DFT results

monoclinic PtCu2 (C2/m), +3% biaxial strain in the (001) plane | PET-MAD-S 1.6 (machine-learned potential) | energy relative to the unstrained structure 19.73 meV atom⁻¹ | average in-plane normal stress (+ tensile, − compressive) 7.851 GPa
HfSi5N8 (Pm) | GFN1-xTB (tight binding) | wavenumber of the lowest-lying optical phonon at the Brillouin zone centre (negative if imaginary) 51.50 cm^-1
BaSc2TiO6 (R32), at 5 GPa | DFT-PBE | a 5.595 Å | c-axis length 14.32 Å | ρ 4.761 g/cc | mean nearest-neighbour (NN) spacing 1.979 Å | shortest Ti–neighbor distance in the first coordination shell 1.837 Å | maximum distance from Ti to its first-shell neighbors 1.837 Å
GeTe, 2D sheet, -1.5% biaxial strain in its plane | DFT-PBEsol | ionization potential (IP) 3.84 eV
tetragonal ordered Sc0.5In0.5N (P4/mmm) | PW91 | Hill-averaged shear modulus GH 113.3 GPa | E_Hill 281.2 GPa | single-crystal elastic constant C11 361.3 GPa | single-crystal elastic constant C12 68.22 GPa | single-crystal elastic constant C13 122.3 GPa
monoclinic Ag2GaAlO4 (C2/m), at 10 GPa | HSE06@PBE | computed band gap 1.92 eV
Cd3SeTe2 (P3m1) | DFT (LDA) (remark: without LO-TO splitting) | highest optical phonon frequency at Γ 187 cm^-1
trigonal Li2SbOF5 (P31) | DFT-r2SCAN | computed band gap 3.11 eV
rhombohedral ordered LiBr0.5I0.5 (R3m) | B3LYP | computed lowest direct band-gap energy E_dir 5.487 eV
2H-Ge, at 3 GPa | optB88-vdW | V/N 23.2 Å^3/atom [lab value: Ge (Fd-3m) at ambient pressure: volume 22.63 Å³/atom (298 K, diffraction)]
monoclinic ordered CdS0.25Se0.75 (Cm), +2% uniaxial strain along [010] | AM05 | V/N 27.9 Å^3/atom
rhombohedral AlCu (R-3m), -0.5% biaxial strain in the (10-10) plane | CHGNet 0.3.0 (machine-learned potential) | energy relative to the unstrained structure 0.268 meV atom⁻¹ | average in-plane normal stress (+ tensile, − compressive) -0.572 GPa
Mg2PBr (R-3m) | DFT-PBE | conduction-band effective mass 0.31 m₀
Ga6InAlN8 (P-42m), on the lattice of Sc6InAlN8 | DFT-PBEsol | mean nearest-neighbour (NN) spacing 2.056 Å | average distance from the Ga site to its 4 nearest neighbors 2.072 Å
tetragonal Ga5N2P2As (I-4m2) | MACE-MPA-0 (machine-learned potential) (remark: without LO-TO splitting) | highest optical phonon frequency at Γ 379 cm^-1
monoclinic ordered Cs0.75Rb1.25O (Cm), Cm order with 58% unlike pairs | DFT-PBEsol | V/N 32.5 Å^3/atom
hexagonal AlB3N4 (P-6m2), at 8 GPa | PBE0 | computed lowest direct band-gap energy E_dir 5.743 eV
hexagonal CoAg (P-6m2), -2.4% uniaxial strain along [1-100] | DFT-PBEsol | V/N 13.7 Å^3/atom
orthorhombic Pb3Zr2TiO9 (Amm2) | PBE+U | computed lowest direct band-gap energy E_dir 2.916 eV
tetragonal BaLi2Se2 (I4/mmm) | DFT-PBE | Hill-averaged shear modulus GH 21.48 GPa | E_Hill 54.09 GPa | single-crystal elastic constant C11 84.29 GPa | single-crystal elastic constant C12 8.13 GPa | single-crystal elastic constant C13 21.28 GPa
CsCl-type AlRu | DFT-PBE | single-crystal elastic constant C44 124.3 GPa | Poisson's ratio (Voigt–Reuss–Hill average) 0.276 | longitudinal acoustic velocity (polycrystalline average) 6.663 km s⁻¹ | transverse sound velocity vt of the polycrystalline aggregate 3.706 km s⁻¹ | θD from elastic constants 515.4 K [lab value: Poisson's ratio 0.28 (polycrystal, experimental column of Table 8)]
rock salt SnP (Fm-3m), -4.5% uniaxial strain along [001], other dimensions held | MACE-MPA-0 (machine-learned potential) | wavenumber of the lowest-lying optical phonon at the Brillouin zone centre (negative if imaginary) 99.68 cm^-1
monoclinic BiSbTe3 (P21/m) | r2SCAN+D4 | computed band gap 0.38 eV
body-centered cubic Mo | DFT-PBEsol | V/N 15.3 Å^3/atom [lab value: volume 15.59 Å³/atom (diffraction)]